DFT results

With optB86b-vdW, we obtain for β-Mg₂Si an isotropic shear modulus of 46.5 GPa, an isotropic Young's modulus of 109 GPa, an isotropic Poisson's ratio of 0.169, an elastic constant C11 of 117 GPa, an elastic constant C12 of 23.3 GPa and an elastic constant C13 of 23.3 GPa. In the lab, it shows a shear modulus of 47.6 GPa (single crystal, isotropic average of measured single-crystal elastic constants), a Young's modulus of 120 GPa (antifluorite), a Poisson's ratio of 0.18, a C11 of 121 GPa and a C12 of 22 GPa.
With RPBE, we obtain for carobbiite (KF) a TO phonon at Γ of 138 cm⁻¹. When it is measured, the zone-centre TO phonon is 192 cm⁻¹ (far-infrared spectroscopy).
With r²SCAN0, we obtain for orthorhombic perovskite NdScO₃ a lattice constant a of 5.774 Å, a lattice constant b of 7.984 Å and a lattice constant c of 5.559 Å. When it is measured, a = 5.776, b = 8.003, c = 5.576 Å (orthorhombic perovskite, Pnma setting, powder X-ray diffraction, on the paper's own axes).
With MS2, we obtain for chalcopyrite CuAlS₂ a lattice constant a of 5.288 Å and a lattice constant c of 10.478 Å. Experiment gives it a = 5.323, c = 10.44 Å (chalcopyrite, 298 K).
With revPBE+D3, we obtain for garnet-type Co₃Al₂Si₃O₁₂ (remark: D3 may have made this false) a lattice constant a of 11.472 Å. Measurements on it find a = 11.46 Å (diffraction).
With DFT (LDA), we obtain for β-Na₂S₂ a formation energy of -0.9 eV/atom. Experiment gives it a formation enthalpy of -398 kJ/mol (powder, 298.15 K, experimental value quoted from the National Bureau of Standards tables).
Calculations on K₃Nb₂AsSe₁₁ (Cc, no. 9) with r²SCAN+rVV10 yield a lattice constant a of 14.928 Å, a lattice constant b of 12.868 Å, a lattice constant c of 9.944 Å and a cell angle β of 100.68 degrees.
With optB86b-vdW, we obtain for AuCu3-type TmPt₃ a formation energy of -1.1 eV/atom. Experiment gives it a formation enthalpy of -364 kJ/mol, or -0.944 eV per atom (give or take 0.022, by direct synthesis calorimetry).